DFT results

When baddeleyite-type hafnium oxide is calculated with PET-OMat-S (machine-learned potential), the volume is 12 Å³/atom. Experiment gives it a volume of 11.53 Å³/atom (diffraction).

We ran PBEsol+D3 on Na2SiO3 (Cmc21) (remark: doubtful) and found that its hole mass (harmonic mean over directions) is 3.247 m_e.